formula & space group & case & method & remark & result & measured \\
\hline
PdSe₂Br₆ & P1̄ & - & evGW@r2SCAN & - & calculated smallest direct gap 3.042 eV & - \\
BeGaB & F-43m & - & HISS & doubtful & calculated smallest direct gap 1.892 eV & - \\
LuLi₂GaS₄ & I4̄ & - & MS-PBEl & - & calculated smallest direct gap 3.571 eV & - \\
wurtzite aluminum phosphide & P6₃mc & -0.8% biaxial strain in the (0001) plane & DFT (LDA) & - & calculated smallest direct gap 2.443 eV & unstrained AlP (zincblende, F-43m): smallest direct gap = 3.62 eV (298 K) \\
Zn₂HfTiO₆ & R3 & - & r2SCAN+rVV10 & - & calculated smallest direct gap 3.624 eV & - \\
α-magnesium sesquicarbide & - & -2.4% biaxial strain in the (001) plane & hybrid DFT (HSE06) & - & calculated smallest direct gap 3.873 eV; energy relative to the unstrained cell 9.377 meV/atom; mean in-plane stress, positive in tension -4.893 GPa & - \\
KNaS & P6₃/mmc & - & hybrid DFT (HSE06) & - & calculated smallest direct gap 3.284 eV & - \\
LaFClI & R3m & +0.75% biaxial strain in the (0001) plane & DFT (LDA) & - & calculated smallest direct gap 2.864 eV & - \\
Y₄InAl₂N₇ & R3m & - & hybrid DFT (HSE06) & - & calculated smallest direct gap 2.468 eV & - \\
scandium(III) selenide & R3̄c & - & DFT (LDA) & - & calculated smallest direct gap 0.942 eV & Sc2Se3 (Fddd): band gap = 2.13 eV \\
Bi₂Te₂Se & Immm & - & HISS & - & calculated smallest direct gap 0.717 eV & Bi2Te2Se (R-3m): band gap = 0.29 eV (maximum of Bi2Te3-Bi2Se3 alloy series, near this composition) \\
CsZnTlF₄ & I4mm & - & hybrid DFT (HSE06) & - & calculated smallest direct gap 5.738 eV & - \\
RbCl₂ & I4/mmm & - & evGW0@PBEsol & - & calculated smallest direct gap 6.447 eV & - \\
CaMgTe2 & R-3m & -3.6% biaxial strain in the (0001) plane & hybrid DFT (HSE06) & - & calculated smallest direct gap 3.012 eV & - \\
K₂PbGeBr₆ & R3 & at 3 GPa & DD-PBE0 & - & calculated smallest direct gap 3.009 eV & - \\
silver nitrate & R3c & - & M11-L & - & calculated smallest direct gap 2.353 eV & - \\
BaSrScSbO6 & Cm & - & M11 & - & calculated smallest direct gap 11.36 eV & - \\
ordered ZnS₀.₄Se₀.₆ & Imm2 & - & hybrid DFT (HSE06) & - & calculated smallest direct gap 2.673 eV & ZnS0.4Se0.6 (alloy, F-43m): band gap = 2.83 eV (film, optical transmittance) \\
Ba₂Ga₂O₅ & C2/m & on the lattice of Ba2In2O5 & Hartree-Fock & - & calculated smallest direct gap 11.33 eV & - \\
SrCa₂O₃ & P3̄m1 & at 3 GPa & v2-sregTM & - & calculated smallest direct gap 3.684 eV & - \\
MgZn2O3 & P3m1 & - & PBE0 & - & calculated smallest direct gap 3.670 eV & MgZn2O3 (alloy, P63mc): band gap = 3.99 eV (film, optical transmission) \\
AgZnInS₃ & Cm & - & hybrid DFT (HSE06) & - & calculated smallest direct gap 1.584 eV & - \\
CsBaAs & P4/nmm & - & hybrid DFT (HSE06) & - & calculated smallest direct gap 1.383 eV & - \\
wurtzite magnesium telluride & - & +3% biaxial strain in the (0001) plane & hybrid DFT (HSE06) & - & calculated smallest direct gap 2.938 eV; energy relative to the unstrained cell 11.69 meV/atom; mean in-plane stress, positive in tension 1.838 GPa & unstrained MgTe (β, wurtzite, P63mc): band gap = 3.49 eV (direct) \\